First-principles data

[DFT (r2SCAN)] TiTaMo₄ in F4̄3m: calculated density = 10.02 g/cm^3, nearest-neighbor distance averaged over all atoms = 2.768 angstrom, a-axis length = 7.404 angstrom, mean nearest-neighbour (NN) distance of molybdenum for a coordination number of 6 = 2.618 angstrom
[HSE06+D3(BJ)] germanium disulfide in P4₂/nmc: calculated band-gap energy = 2.36 eV; vs measured: GeS2 (phase not stated): band gap = 3.4 eV
[DFT (r2SCAN)] LaCo₂BC in I4mm: formation enthalpy = -0.34 eV per atom
[DFT (PBEsol)] EuLiTeF in P4/nmm: maximum local spin moment = 6.774 μB
[DFT (PBEsol)] TiSe2 in Fd-3m: average volume per atom = 21.1 Å^3/atom; vs measured: TiSe2 (P-3m1): volume = 21.60 Å³/atom (diffraction)
[MACE-MPA-0 (machine-learned potential)] MnCu₄ZnIn₂ in P4/mmm (remark: doubtful: it relaxed to a cell whose proportions differ from the given one's by over 8%): average volume per atom = 15.1 Å^3/atom
[DFT (PBEsol)] ordered Ba₀.₅Sr₀.₅ZnSi in P4mm: optical reflectance for 589 nm light = 56.52 %, RI at 589 nm = 4.434, extinction coefficient at 589 nm = 3.357, RI at 193 nm = 0.751, extinction coefficient at 193 nm = 1.874
[DFT (PBEsol)] ScCu₄Sn in F4̄3m: density of states N(E) averaged over approximately EF ± 0.4 eV = 0.593 states/eV per atom
[PBEsol+DMFT] CoZnSn in Amm2: largest paramagnetic-state d-shell local moment at long times = 0.156 μB, maximum equal-time d-shell moment = 1.342 μB, m*/m_band = 1.327
[PET-OMat-S (machine-learned potential)] Ir₃SiGe in P2/m, superlattice with a 1 + 1 repeat: formation enthalpy = -0.37 eV per atom
[PET-OMAD-S (machine-learned potential)] Ta₃Ga in Cmcm: bulk elastic modulus = 179 GPa
[DFT (PBEsol)] AuInGeSe₂S₂ in C2, superlattice with a 1 + 1 repeat: calculated density = 6.084 g/cm^3, nearest-neighbor distance averaged over all atoms = 2.357 angstrom, a-axis length = 7.766 angstrom, unit-cell parameter b = 10.80 angstrom, c = 5.505 angstrom, β angle of the conventional unit cell = 134.2 °
[DFT (r2SCAN)] Cs2BiSbS4 in R3m, 1 + 1 superlattice: average volume per atom = 30.1 Å^3/atom
[PET-OMat-S (machine-learned potential)] Mn2FeIr2CoAlGa in P-4m2, 2 + 2 superlattice: average volume per atom = 12.8 Å^3/atom
[hybrid DFT (HSE06)] ordered Ba₀.₅Ca₀.₅Mg₂Sb₂ in Cmmm, superlattice with a 1 + 1 repeat: median energy of optical excitations = 3.599 eV
[DFT (PBEsol)] indium vanadate in I4₁/a: median energy of optical excitations = 5.846 eV
[MACE-MPA-0 (machine-learned potential)] VMoB₃ in C2/m, superlattice with a 2 + 2 repeat: average volume per atom = 8.9 Å^3/atom
[RPA@r2SCAN] Ta₃Ag in P4/mmm: formation enthalpy = 0.23 eV per atom
[DFT (PBEsol)] AgCu₂I₂Br₂ in Cmm2, superlattice with a 1 + 1 repeat: formation enthalpy = -0.38 eV per atom
[DFT (LDA)] ordered GeHf₀.₅Zr₀.₅O₃ in Pc, superlattice with a 2 + 2 repeat: calculated band-gap energy = 3.49 eV
[hybrid DFT (HSE06)] Sc₂VPO₈ in P2/c, superlattice with a 2 + 2 repeat: calculated band-gap energy = 4.63 eV; vs measured: ScV0.5P0.5O4 (alloy, I41/amd): band gap = 3.46 eV (295 K, diffuse reflectance)
[DFT (LDA)] Co3Ni3Pt2 in Pmmm, 1 + 1 superlattice: density of states N(E) averaged over approximately EF ± 0.4 eV = 1.282 states/eV per atom, degree of spin polarisation around EF = -49.88 %, maximum local spin moment = 1.688 μB, magnetocrystalline anisotropy energy (positive for an easy axis) = 0.286 meV atom⁻¹, volumetric magnetocrystalline anisotropy Kmc (positive for easy axis, negative for easy plane) = 4.037 MJ/m³, mL (most magnetic element) = 0.079 μB
[DFT (r2SCAN)] SrCu₃Si in P4/nmm: calculated density = 5.800 g/cm^3, nearest-neighbor distance averaged over all atoms = 2.548 angstrom, a-axis length = 6.041 angstrom, c = 4.806 angstrom, mean nearest-neighbour (NN) distance of strontium for a coordination number of 16 = 3.232 angstrom
[DFT (LDA)] cadmium telluride in P6₃/mmc: average volume per atom = 26.4 Å^3/atom; vs measured: CdTe (F-43m): volume = 34.01 Å³/atom (diffraction)
[mBEEF] YLuBiO₂ in Cmmm, superlattice with a 1 + 1 repeat: RI at 193 nm = 1.367, extinction coefficient at 193 nm = 1.326
[SevenNet-l3i5 (machine-learned potential)] LuScNi2Al4 in Amm2, 1 + 1 superlattice: Debye temperature ΘD from the average sound velocity = 338.7 K
[HISS] ordered Ga₀.₅Al₀.₅Se₀.₅S₀.₅, ultrathin sheet, double layer, interlayer rotation 180°, Se–Se eclipsed across the interface (remark: doubtful): ionization potential = 5.72 eV
[hybrid DFT (HSE06)] Cu₃FeS₄ in P4̄3m: density of states N(E) averaged over approximately EF ± 0.4 eV = 0.355 states/eV per atom, degree of spin polarisation around EF = 88.76 %, maximum local spin moment = 3.409 μB
[PET-OMAD-S+D3(BJ) (machine-learned potential)] LuScH2Br4 in P-6m2, 1 + 1 superlattice: VRH shear modulus G = 22.66 GPa, VRH-averaged elastic modulus E = 55.99 GPa, maximum phonon frequency at Γ (simulation cell) = 1245 1/cm, νH = 0.235
[SCAN+rVV10] ordered ZnSn₀.₅Ge₀.₅As₂ in Pc, superlattice with a 2 + 2 repeat (remark: doubtful: it includes the strain energy of another functional's geometry): formation enthalpy = -0.16 eV per atom
[MS2] VZnAl₂ in I4̄m2: density of states N(E) averaged over approximately EF ± 0.4 eV = 0.559 states/eV per atom
[MS-B86bl] VAgAu in Cm, superlattice with a 1 + 1 repeat (remark: doubtful: it includes the strain energy of another functional's geometry): formation enthalpy = 0.13 eV per atom